Simulation summary

| compound | symmetry | method | result | experimental value |
|---|---|---|---|---|
| monoclinic Rh | C2/m, #12 | r2SCAN | volume 14.0 Å³ per atom | Rh (Fm-3m): volume = 13.75 Å³/atom (diffraction) |
| β-TiBa2O4 | - | r2SCAN+U | calculated band gap 4.79 eV | - |
| triclinic Sn3TiCa4O12 | P-1, #2 | r2SCAN | shear modulus 94 GPa; Young's modulus 239 GPa | - |
| (103)-oriented tetragonal Cd2AgTlSe4 surface | I-42m, #121 | r2SCAN | surface energy 0.39 J/m² | - |